DFT results

| Compound | Space group | Functional | V/N [A^3/atom] | experimental value |
|---|---|---|---|---|
| Ca3Sc4O9 | R32 | r2SCAN | 12.9 | - |
| germanium ditelluride | I-42d | r²SCAN+rVV10 | 33.8 | - |
| Ca3SnTe4 | P4/mmm | r2SCAN | 32.6 | - |
| CaGd2Te4 | P2/m | r2SCAN | 35.5 | - |
| HgNb2Te4 | P3m1 | r²SCAN+rVV10 | 29.2 | - |
| OsAl3 | P4_2/mnm | r2SCAN | 17.6 | - |
| ZrAuIn | P-62m | r2SCAN | 20.4 | - |
| K2SnSe3 | P-1 | r²SCAN+rVV10 | 32.5 | - |
| CsCuHfTe3 | P2_1/m | r2SCAN | 33.8 | - |
| Pa2Os6B | Fm-3m | r2SCAN | 15.6 | - |
| Ba2CuO2Cl | R-3m | HSE06 | 25.1 | volume = 24.99 Å³/atom (diffraction) |
| Fe5Ir7 | Cmmm | r2SCAN | 13.4 | - |
| KTa2Se4 | Pm | PBEsol | 24.9 | - |
| Pr2RhAu | P2_1/m | r2SCAN | 25.0 | - |
| NaAsTe2 | R-3m | r²SCAN+rVV10 | 28.2 | - |
| V4Ru5Zn | P4/mmm | r2SCAN | 13.4 | - |
| PbTaF7 | P2_1/m | r²SCAN0 | 13.4 | - |
| KCuScTe3 | Cmcm | r2SCAN | 29.9 | - |
| AgBiCr2O8 | I-4 | HSE06+D3 | 12.2 | volume = 12.94 Å³/atom (diffraction) |
| BaThN2 | P6_3/mmc | PBEsol | 19.1 | - |
| Sr2Cu2CoO2Se2 | I4/mmm | r²SCAN+rVV10 | 16.3 | volume = 16.72 Å³/atom (298 K, diffraction) |
| Sc2Ti2O7 | P-1 | r²SCANh | 11.1 | - |
| Ta2MoOs | Fm-3m | r2SCAN | 16.2 | - |
| Cu2CoO4 | Fd-3m | r²SCAN+U | 10.1 | - |
| Ca2TbRuO6 | P2_1/c | r2SCAN | 12.8 | - |
| Y4InN3 | Cmcm | r2SCAN | 17.6 | - |
| LiNdSb2 | P4/nmm | r2SCAN | 25.8 | - |
| Ru6Ga5Ge | Cmmm | r2SCAN | 13.5 | - |
| Bi3ScS6 | P2_1/m | HSE06 | 25.3 | - |
| titanium tritelluride | P2_1/m | rev-vdW-DF2 | 26.9 | - |
| Pm2SiO4Se | Pbcm | r2SCAN | 15.1 | - |
| Mg2HgSe3 | Cc | r²SCANh | 27.1 | - |